Calculated properties

Task: estimate the EAM (force field) result for intermetallic Fe$_{3}$Co$_{3}$Pd$_{2}$Ni$_{4}$ (space group Cm, monoclinic) (uniaxial strain ε = +2.4% along [100]).
Answer: V/N 12.0 Å3/atom

Q: What does DFT-PBEsol give for intermetallic Fe$_{2}$RuNi$_{2}$ (space group R$\bar{3}$m, rhombohedral)?
A: The V/N is 11.4 Å3/atom.

Q: What does GFN1-xTB (tight binding) give for SiGe (space group I-4m2)?
A: The V/N is 17.9 Å3/atom.

Q: What does DFT-PBE give for SnGeC$_{14}$ (space group P$\bar{4}$m2, tetragonal) (ε$_{biax}$ = +0.5% in the (001) plane)?
A: The V/N is 7.7 Å3/atom.

Task: estimate the DFT-PBE result for Pb$_{4}$Te$_{3}$Se (space group Pm$\bar{3}$m, cubic).
Answer: V/N 34.1 Å3/atom

In the lab, CuAu3 (Pm-3m) shows a volume of 17.07 Å³/atom (diffraction).
Task: estimate the PET-OMat-S (machine-learned potential) result for CuAu3 (space group Pm-3m).
Answer: V/N 16.5 Å3/atom

Task: estimate the MACE-MPA-0 (machine-learned potential) result for La2PbHfO6 (space group R-3) (at 2 GPa).
Answer: V/N 16.3 Å3/atom

Task: estimate the DFT-r2SCAN result for intermetallic CaAu$_{3}$ (space group I4/mmm, tetragonal).
Answer: V/N 19.8 Å3/atom

Task: estimate the EAM (force field) result for Mo6Al7 (space group R-3m) (-0.8% uniaxial strain along [11-20]).
Answer: V/N 16.2 Å3/atom

Task: estimate the DFT-r2SCAN result for Sn$_{3}$Ge$_{3}$N$_{8}$ (space group C2, monoclinic) (uniaxial strain ε = -0.5% along [100]).
Answer: V/N 13.0 Å3/atom

Q: What does PET-OMAD-S (machine-learned potential) give for the potassium lutetium silver antimonide KLuAg$_{8}$Sb$_{4}$ (space group C2/m, monoclinic)?
A: The V/N is 21.4 Å3/atom.

Q: What does PBE+U give for the zinc copper rhodium oxide ZnCuRh$_{4}$O$_{8}$ (space group F$\bar{4}$3m, cubic) (ε$_{biax}$ = -1.2% in the (111) plane)?
A: The V/N is 11.1 Å3/atom.

Q: What does PET-OMat-S (machine-learned potential) give for Mg$_{2}$STe (space group P3m1, trigonal)?
A: The V/N is 28.3 Å3/atom.

Measurements on unstrained BN (F-43m) find a volume of 5.91 Å³/atom (diffraction).
Q: What does PBEsol+D3(BJ) give for w-BN (space group P63mc) (-1.5% uniaxial strain along [0001])?
A: The V/N is 5.7 Å3/atom.

Task: estimate the DFT (LDA) result for Zn4SeS3 (space group P-43m) (at 10 GPa).
Answer: V/N 17.9 Å3/atom

Task: estimate the MACE-MPA-0 (machine-learned potential) result for GaAlP2 (space group R3m).
Answer: V/N 20.8 Å3/atom

Q: What does DFT (LDA) give for the cesium platinum selenide CsPt$_{2}$Se$_{3}$ (space group R$\bar{3}$m, rhombohedral)?
A: The V/N is 27.0 Å3/atom.

Q: What does DFT-PBE give for Nb$_{2}$Cr$_{2}$CN (space group P4mm, tetragonal) (uniaxial strain ε = +3% along [100])?
A: The V/N is 11.5 Å3/atom.

Task: estimate the DFT-PBEsol result for the zirconium niobium carbide ZrNbC$_{2}$ (space group R$\bar{3}$m, rhombohedral).
Answer: V/N 11.8 Å3/atom

Task: estimate the PBEsol+D3 result for Li$_{6}$S$_{2}$HI (space group C2, monoclinic) (ε$_{biax}$ = -3% in the (001) plane).
Answer: V/N 16.7 Å3/atom

Task: estimate the MACE-MPA-0 (machine-learned potential) result for the barium strontium platinum oxide BaSrPtO$_{4}$ (space group I4mm, tetragonal).
Answer: V/N 15.4 Å3/atom

Task: estimate the rev-vdW-DF2 result for In$_{3}$Al$_{3}$PSb$_{5}$ (space group P3m1, trigonal).
Answer: V/N 31.6 Å3/atom

Task: estimate the DFT (LDA) result for Na2Cu2SeTe (space group P4mm).
Answer: V/N 19.4 Å3/atom

Task: estimate the revPBE+D3 result for Be2Zn3SeTe4 (space group Imm2).
Answer: V/N 24.5 Å3/atom